Zr2SSe2Te [Cm]; HSE06+D3(BJ) (remark: without LO-TO splitting); highest-frequency Γ mode without LO–TO splitting 315 cm^-1
PtTiNb2S8 [No. 156]; rVV10; volume per atom 19.9 Å³ per atom
BaPbCdO2Cl2 [Cm]; GGA-PBEsol; static relative permittivity 14.2
A-type Lu2O3 [P-3m1]; GGA-PBEsol; volume per atom 12.5 Å³ per atom [expt.: Lu2O3 (I213): volume 14.02 Å³/atom (diffraction)]
Mo8Pd [I4/mmm]; PET-MAD-S 1.6 (machine-learned potential); G_VRH 76.18 GPa; E_Hill 202.0 GPa; elastic stiffness constant C11 290.4 GPa; elastic stiffness constant C12 150.4 GPa; elastic stiffness constant C13 128.6 GPa; elastic stiffness constant C33 343.0 GPa
ordered In1.5Ga0.5O3 [No. 146]; SevenNet-0 (machine-learned potential); volume per atom 12.4 Å³ per atom
C11b Ti2Pd; DFT-LDA; lowest q = 0 optical phonon frequency ν_opt (minus sign if imaginary) 162.8 cm^-1
MgNiO2 [No. 141], +1% biaxial strain in the (001) plane; GGA-PBEsol (remark: not the ground state); volume per atom 9.2 Å³ per atom